DFT results

## C16H23NO8 (P1)
r2SCAN+rVV10 results
elastic tensor component C11: 18.6 GPa
elastic tensor component C12: 9.1 GPa
elastic tensor component C13: 8.3 GPa
elastic tensor component C22: 24.1 GPa
elastic tensor component C23: 6.9 GPa
elastic tensor component C33: 22.9 GPa

## CaCuSn (P-6m2)
DFT (r2SCAN) results
Vzz at the Ca nucleus: -0.35 ×10²¹ V/m²
η of the EFG at Ca: 0.00
magnitude of e²qQ/h at the Ca site: 0.340 MHz
highest Ca NQR frequency: 0.073 MHz
Vzz at the Cu nucleus: 8.03 ×10²¹ V/m²
η of the EFG at Cu: 0.00

## In6Ga2Bi (C2/m, #12)
DFT (r2SCAN) results
plasma energy: 6.23 eV
root-mean-square Fermi velocity: 9.48 ×10⁵ m/s
bulk resistivity × electron mean free path: 12.6 ×10⁻¹⁶ Ω m²
minimum unscreened plasma frequency: 5.56 eV
maximum plasma frequency: 7.04 eV
resistivity × MFP along the best axis: 10.3 ×10⁻¹⁶ Ω m²

## Li4CrNbW2O12 (P1)
r2SCAN+U shifted to the HSE06 gap results
n(589 nm) at 47° from c: 2.29
index of refraction at 589 nm along a principal axis tilted 26° from a: 2.31
n(589 nm) at 44° from c: 2.33

## CoPuO4 (Cmmm, #65)
r2SCAN+U results
average volume per atom: 12.2 Å³/atom

## BaPt2SnSb (P4/nmm, #129)
DFT (r2SCAN) results
per-atom electron population of the occupied Ba(5p) states: 6.0
DOS-weighted average of E − EF over occupied Ba 5p states: -13.37 eV
per-atom electron population of the occupied Pt(5d) states: 9.2
DOS-weighted average of E − EF over occupied Pt 5d states: -3.31 eV
per-atom electron population of the occupied Sn(5s) states: 1.5
DOS-weighted average of E − EF over occupied Sn 5s states: -7.55 eV

## Nb2VC2 (C2/m, #12)
DFT (r2SCAN) results
unscreened plasma energy of the conduction electrons: 3.86 eV
minimum Drude plasma frequency over polarization directions: 3.45 eV
position of the lowest plasmon resonance: 22.83 eV
solar absorptance αs (opaque): 44 %
VLT (10 nm film): 24 %
spectral width of the indefinite-permittivity range: 0.00 eV

## CrPSe4 (P-1, #2)
r2SCAN+rVV10 results
elastic tensor component C24: -4.6 GPa
elastic tensor component C25: 0.2 GPa
elastic tensor component C26: -1.5 GPa
elastic tensor component C34: -3.1 GPa
elastic tensor component C35: -2.1 GPa
elastic tensor component C36: 0.4 GPa

## HfTiSbP (P63mc)
DFT (r2SCAN) results
per-atom electron population of the occupied Hf(5d) states: 3.2
DOS-weighted average of E − EF over occupied Hf 5d states: -3.09 eV
per-atom electron population of the occupied Ti(3d) states: 3.0
DOS-weighted average of E − EF over occupied Ti 3d states: -2.22 eV
per-atom electron population of the occupied Sb(5s) states: 1.5
DOS-weighted average of E − EF over occupied Sb 5s states: -9.81 eV

## cesium antimonide (P63/mmc, #194)
hybrid DFT (HSE06) results
theoretical electronic band gap: 0.60 eV
experimental value: Cs3Sb (alloy, Fd-3m): band gap 1.6 eV (300 K)

## La2Pd3AlSn4 (P-4m2, #115)
DFT (r2SCAN) results
ratio of absorption cross-section to particle volume for a small sphere suspended in water at wavelengths of 400 to 700 nm: 16 μm²/μm³
ratio of absorption cross-section to particle volume for a small sphere suspended in water at wavelengths of 700 to 1350 nm: 6.4 μm²/μm³

## NiMoO4·H2O (C2/c, #15)
r2SCAN+U results
Weiss constant θ: -45 K